Computed values

rock salt CrN
functional: GW (G0W0@HSE06)
computed lowest direct bandgap: 2.01 eV
computed band gap with SOC: 1.51 eV
quasiparticle weight at the valence band maximum: 0.75
quasi-particle pole strength at the conduction band bottom: 0.75

strontium manganese hafnium oxide (Sr2MnHfO6) in P4/mmm, tetragonal
functional: HSE06
computed lowest direct bandgap: 1.42 eV
computed band gap with SOC: 1.42 eV

C7H16N2O4 in P21, monoclinic
functional: HSE06
computed lowest direct bandgap: 6.40 eV
computed band gap with SOC: 6.40 eV

thallium vanadium fluoride (Tl2VF6) in Immm, orthorhombic
functional: HSE06
computed lowest direct bandgap: 3.20 eV
computed band gap with SOC: 3.02 eV

cesium plutonium oxide (Cs2PuO5) in P4/mmm, tetragonal
functional: HSE06
computed lowest direct bandgap: 2.29 eV
computed band gap with SOC: 1.65 eV
computed smallest direct gap including spin–orbit coupling (SOC): 1.82 eV

ordered Mg0.75Cd0.25Te in P-4m2, tetragonal
functional: HSE06
computed lowest direct bandgap: 2.77 eV
computed band gap with SOC: 2.49 eV
computed smallest direct gap including spin–orbit coupling (SOC): 2.49 eV
lab value: Mg0.75Cd0.25Te (alloy, F-43m): band gap 2.8 eV (film)

RbNb2PSe10 in Pc, monoclinic
functional: HSE06
computed lowest direct bandgap: 1.80 eV
computed band gap with SOC: 1.77 eV

neodymium rhenium oxide (Nd4Re2O11) in P42/n, tetragonal
functional: HSE06
remark: 4f levels left out
computed lowest direct bandgap: 1.66 eV
computed band gap with SOC: 1.66 eV
computed smallest direct gap including spin–orbit coupling (SOC): 1.68 eV